Computed values

* α-quartz SiO2 in #154, Va_O–As_Si pair, total spin moment of 1 μB in the 0 charge state and 0 μB in the -1 charge state: DD-r²SCAN configuration coordinate displacement ΔQ for the 0/-1 transition 5.53 amu^½ Å, maximum displacement of any atom between the q = 0 and q = -1 geometries 0.53 Å
* Mo5Si3 in #140, Mo excess of 0.2 at.%: RPBE + transition-state theory with r²SCAN vibrations (remark: the same calculation in r2SCAN missed its lab check on diffusion in compounds; a lower path may exist) Arrhenius activation energy of the c-axis mass-transport diffusion coefficient of Mo (not the tracer coefficient) at 300 °C 3.33 eV, log10 of the mass-transport (non-tracer) diffusion coefficient of Mo along the c axis in cm²/s at 100 °C -45.1, log10 of the mass-transport (non-tracer) diffusion coefficient of Mo along the c axis in cm²/s at 300 °C -29.4, log10 of the mass-transport (non-tracer) diffusion coefficient of Mo along the c axis in cm²/s at 400 °C -25.1
* Heusler MgNi2In: DFT-PBEsol (remark: not checked against measurements) ballistic conductance per unit area across the (001) plane 0.979 ×10¹⁵ S/m², ballistic conductance per unit area across the (110) plane 0.998 ×10¹⁵ S/m², ballistic conductance per unit area across the (111) plane 1.04 ×10¹⁵ S/m², ballistic conductance per area, mean over all planes 1.00 ×10¹⁵ S/m²
* low-density amorphous structure of InGaZnO4 at 5.53 grams per cubic centimetre, Ga atom (neighbours O at 1.79, 1.80, 1.89 and 1.93 Å; nearest metal In at 3.04 Å), quenched sample no. 5, free of defects: DFT (r2SCAN) (remark: not checked against measurements; a learned potential made the glass) Ga 1s binding energy shift without final-state effects, relative to the Ga average in the defect-free film 0.54 eV
* non-crystalline In–Ga–Zn oxide with [In]:[Ga]:[Zn] = 1:2:1, O atom (bonded to 1 In, 1 Ga and 1 Zn at 1.87 to 2.20 Å), quenched sample no. 1, free of defects: LAK on r²SCAN geometries (remark: such values missed their lab check; a learned potential made the glass) ¹⁷O C_Q 4.21 MHz
* Al7BN8 in #8, Ti_B, atomically ordered alloy: hybrid DFT (HSE06) (remark: this method missed its lab check) maximum stable charge state 1 e, lowest thermodynamically stable charge state -1 e
* interstitial O in amorphous In-Ga oxide (In:Ga = 2:1), at a site where it rests at charge 0 as a peroxide ion, with O bonded to In at 2.18 Å, In at 2.23 Å, In at 2.26 Å, and O bonded to In at 2.17 Å, In at 2.43 Å, In at 2.56 Å: DD-PBE0 (remark: a learned potential made the glass; not checked against measurements, and a related check on crystals missed; one site in one model) trap depth Ec − Et (2-/0) 1.12 eV, trap level Et − Ev (2-/0) 2.23 eV
* β-Ga2O3 in C2/m, interstitial O next to interstitial O, in its lowest form at each charge: hybrid DFT (HSE06) (remark: not checked against measurements) formation energy change ΔE_form at the VBM for defect charge -2 and a -1.5% hydrostatic change in cell volume 252 meV, formation energy change ΔE_form at the VBM for defect charge -2 and a +1.5% hydrostatic change in cell volume -249 meV, formation enthalpy change of the defect in charge state -2 with -2% equibiaxial strain in the (001) plane, Fermi energy at the valence-band edge 355 meV, formation enthalpy change of the defect in charge state -2 with +2% equibiaxial strain in the (001) plane, Fermi energy at the valence-band edge -497 meV, change in defect formation energy at -1% strain under uniaxial stress along [100], charge state -2, Fermi level at the VBM 2 meV, change in defect formation energy at +1% strain under uniaxial stress along [100], charge state -2, Fermi level at the VBM 5 meV
* an isolated pair of neutral Sc and Ag atoms, lowest electronic state found, head-on collision, by centre-of-mass energy: scalar-relativistic r²SCAN (remark: not checked against measurements) apsis of the collision at 1000 eV 0.596 Å, apsis of the collision at 3000 eV 0.4079 Å
* monoclinic HfO2 in #14, O_i–Zr_Hf pair, charge 0, on the O site with 3 Hf at 2.04 to 2.14 Å, atom: Zr with 8 O at 2.08 to 2.31 Å, part of the defect: HSE06 ΔSCF on r²SCAN geometries (remark: such values missed their lab check, which had only other elements) Zr 3d core-level binding energy shift relative to substitutional Zr on the Hf site in charge state 0 0.25 eV
* protolytic cleavage of a ligand from TaF5 by CH3CH(CH3)OH yielding Ta(CH3CH(CH3)O)F4 and HF in the gas phase: PW6B95-D3(BJ)//ωB97X-D3(BJ) (remark: the same calculation in ωB97M-V missed its lab check on transition metals' reaction enthalpies) reaction enthalpy ΔHr (298 K) -3.0 kJ/mol
* Ru(EtCp)2 adsorbed on Ru(10-15) precovered with 1.2 (EtCp) per nm², 1.69 nm² cell: rev-vdW-DF2 (remark: an adsorbed state may be short-lived) Bader net charge Q_ads -0.36 e, work function change upon adsorption, ΔΦ -0.49 eV, highest harmonic wavenumber of the adsorbate 3131 cm-1
* Ru2Al3 in #139, fluorine interstitial migration, fastest diffusion direction, in the (001) plane, p(HF) = p(H2) = 1 bar, assuming a dilute solution and no compound formation: RPBE + harmonic transition-state theory on rescaled r²SCAN geometries and vibrations (remark: not checked against measurements; the barrier differs much at the rougher settings that chose the path) base-10 logarithm of the permeability in atoms per meter per second at 100 °C -26.9, base-10 logarithm of the permeability in atoms per meter per second at 400 °C -7.1, base-10 logarithm of the permeability in atoms per meter per second at 800 °C 2.2
* wurtzite AlN in #186, Ge_Al, charge state +1: DFT (r2SCAN) (remark: such values missed their lab check, which had only other elements) Al 2p core-electron binding energy shift ΔCEBE referenced to defect-free bulk (initial-state model, mean of 11 atoms at a distance of 3.1 Å from the defect centre) 0.56 eV
* the aqueous reaction HF + SiH(OH)(SiH3)(SnH3) → SiF(OH)(SiH3)(SnH3) + H2, undissociated molecules at 1 mol/L in pure water, no explicit solvent: ωB97M-V/SMD//B3LYP-D4 (remark: checked against only a few measurements; the continuum hydrates HF too weakly) change in Gibbs energy on reaction at 25 °C -108.0 kJ/mol, electronic energy difference ΔEel (products minus reactants) -103.9 kJ/mol
* the gas-phase dissociation SbH2Ph → SbHPh + H: ωB97M-V//ωB97X-D3(BJ) (remark: not checked against measurements) bond dissociation energy (BDE) at 0 K 2.71 eV
* gaseous Si(iBu)Cl3, name: trichloro(isobutyl)silane: r²SCAN-D4//ωB97X-D3(BJ) (remark: not checked against measurements) VIE 10.16 eV, adiabatic ionisation energy 9.52 eV, anion vertical detachment energy 2.55 eV
* GeSi3 in #115, Nb_Si, ordered alloy, host site 2g (neighbors: 2 × Si, 2 × Ge, ⟨d⟩ = 2.38 Å): r²SCAN with HSE06 band edges (remark: a charge may not be stable; this method missed its lab check on levels) ZPL position for electron capture by a center of charge +1 0.52 eV, relaxation energy E_rel (electron capture, initial charge +1) 0.18 eV, average phonon energy for electron capture in charge state +1 23 meV, lower-bound estimate of the Huang–Rhys parameter S for electron trapping in charge state +1 8.0, classical electron capture barrier for charge state +1 0.15 eV, emission linewidth at 300 K for electron capture by the +1 charge state 0.24 eV
* diffusion of the Ti self-interstitial along the coincidence interface of C54 TiSi2(001) with Si-terminated 3C-SiC(111), 10.7° twist, 3:7 matching of 2D unit cells, 1.6% and 1% strain on the SiC side, axes a, b, c in order of increasing length: DFT (r2SCAN) (remark: this method missed its lab check; an idealized interface; may depend on the cell's width; the defect's lowest form includes an antisite, and might come apart; not relaxed in its magnetic state) E_segr vs the same defect in bulk TiSi2 (<0 = bound) -2.15 eV
* Cl on O's site in amorphous In-Ga-Zn oxide (In:Ga:Zn = 1:3:2), at an O site originally bonded to Ga at 1.82 Å, Ga at 1.88 Å, Zn at 1.94 Å: HSE06 (relaxed in HSE06) (remark: a learned potential made the glass; not checked against measurements; one site in one model) ΔE_rxn of O vacancy filling (½Cl2 reference, charge 0 → +1, EF = EC, negative when favored) -1.19 eV, ΔE_rxn of O vacancy filling (½Cl2 reference, charge +2 → +1, EF = EC, negative when favored) -2.59 eV
* orthorhombic Cu2GeSe3, a < c < b: DFT (r2SCAN) length of lattice vector a 3.987 Å, b lattice parameter 11.725 Å, c-axis length 5.537 Å; vs observed: a = 3.96, b = 11.86 Å (diffraction, on the paper's own axes)
* the aqueous cleavage of the Si-C bond of Si(OH)3-CH2SiH3 (a cluster model of SiC or SiCO) by F⁻ with NH4⁺, 3 further explicit waters, etchant at 1 mol/L, its parts already together, associative path: LC-ωPBE-D3(BJ)/SMD//B3LYP-D4 (remark: this method missed its lab check; the change with temperature is unreliable) log10(k_Eyring/s⁻¹) per bond at 80 °C with 1 mol/L pre-associated etchant -11.6
* the aqueous equilibrium [Ti(OH)4(H2O)2] + C5H2F6O2 ⇌ [Ti(C5HF6O2)(OH)3(H2O)] + 2 H2O, ligand, in any protonation state: hexafluoroacetylacetonate: r²SCAN-D4/SMD//B3LYP-D4 with 12 explicit outer waters (remark: not checked against measurements, and ωB97M-V/SMD's mean absolute error on binding constants is 1.8 log units) base-10 logarithm of the equilibrium constant at 25 °C 14.5
* non-crystalline Si3N4 with 4.3 surface NH2 and 4.3 surface NH per square nanometer, reaction N-H* + Ru(EtCp)(dmpd) → N-Ru(dmpd)* + EtCpH (Ru(EtCp)(dmpd) = (2,4-dimethylpentadienyl)(ethylcyclopentadienyl)ruthenium) at a full inhibitor layer of acetylacetone (enol) (bound by Hacac + NH2* → C5H7O2* + NH3; 3.4 per nm²), less one molecule per cell,, 1.16 nm² of surface per supercell: HSE06-D3(BJ)//r²SCAN+rVV10 (remark: not checked against measurements; its edge-sharing tetrahedra may be unusually reactive; one patch of a glass that a learned potential made; the slab has a lower form) overall reaction energy, separated reactants to separated products 2.44 eV